DFT results

Experimentally, C4H6N2S2Sn (Pmmn) has a = 7.769, b = 9.654, c = 5.569 Å (174 K, diffraction, on the paper's own axes). With HSE06+D3, we obtain for C4H6N2S2Sn (#59) (at 4 GPa) a lattice constant a of 7.234 Å, a lattice constant b of 8.973 Å, a lattice constant c of 5.364 Å, a density of 2.527 g/cm³, a mean distance to the nearest neighbour of 1.241 Å and a shortest distance from S to its first shell of neighbours of 1.589 Å.